At the PBEsol level, InAl3N2As2 (space group Cm) shows a volume of 16.6 Å³ per atom.

According to r2SCAN, LaNi3Rh2 (space group Cmmm) has a volume of 15.2 Å³ per atom.

According to PET-OMat-S (machine-learned potential), MgHf2Pt2 (space group Immm) has a volume of 18.9 Å³ per atom.

According to r2SCAN+rVV10, TiIrRuSn (space group I-4m2) has a volume of 15.4 Å³ per atom.

At the HSE06+D3 level, H (space group Pa-3) (at 2 GPa) (remark: doubtful: two programs disagree under rVV10) shows a volume of 7.4 Å³ per atom.

In the lab, LiO (P63/mmc) shows a volume of 8.47 Å³/atom (diffraction). At the OFR2 level, LiO (space group P-6m2) shows a volume of 8.1 Å³ per atom.

According to HSE06, InAl3P2Sb2 (space group Cm) has a volume of 25.8 Å³ per atom.

According to r2SCAN, YFe2Si2 (space group Fmmm) has a volume of 14.7 Å³ per atom.

According to B1WC, chalcopyrite ZnSnN2 (space group I-42d) has a volume of 13.2 Å³ per atom.

According to LDA, MgZnO2 (space group P3m1) (-1% biaxial strain in the (0001) plane) has a volume of 11.4 Å³ per atom.

At the r2SCAN level, Sc2HfZnN (space group P4/mmm) shows a volume of 16.7 Å³ per atom.

According to r2SCAN, MgZn2Al3 (space group P2/m) has a volume of 16.4 Å³ per atom.

According to PET-OMat-S (machine-learned potential), CsAlC2S6 (space group R-3) has a volume of 25.0 Å³ per atom.

At the vdW-DF3-opt2 level, Mg2SCl2 (space group P-3m1) shows a volume of 20.3 Å³ per atom.

At the PBEsol level, Sc3AlSi2 (space group Immm) shows a volume of 18.3 Å³ per atom.

According to r2SCAN+D3(BJ)-ATM, Sn2SiS3Se3 (space group P3m1) has a volume of 23.3 Å³ per atom.

According to PBEsol, K2CaTiS4 (space group P2/m) has a volume of 22.8 Å³ per atom.

At the PBEsol level, AlBAs2 (space group P-4m2) shows a volume of 18.0 Å³ per atom.

According to SCAN+rVV10, HfZrRu2As2 (space group P-4m2) has a volume of 18.2 Å³ per atom.

At the WC level, Ca3InO (space group Pm-3m) (pressurized to 4 GPa) shows a volume of 20.9 Å³ per atom.

At the B3LYP level, GaB3As3Bi (space group P3m1) shows a volume of 18.2 Å³ per atom.

According to vdW-DF2, Pb2Sn3HgSe6 (space group Cm) has a volume of 32.6 Å³ per atom.

At the PET-OMAD-S (machine-learned potential) level, NbZrTa2Si2 (space group I4mm) shows a volume of 17.1 Å³ per atom.

At the PET-MAD-S 1.6+D3(BJ) (machine-learned potential) level, Mg5ZnO6 (space group P-3m1) shows a volume of 9.2 Å³ per atom.